1. double perovskite barium magnesium tungstate: DFT-r2SCAN (remark: the highest of several) ω_LO(Γ) 707 cm^-1
2. InBr (Cmcm): r²SCAN+rVV10 a-axis lattice constant 4.515 Å, lattice parameter b 12.204 Å, lattice constant c 4.516 Å [experimental value: a = 4.46, b = 12.39, c = 4.73 Å (diffraction, on the paper's own axes)]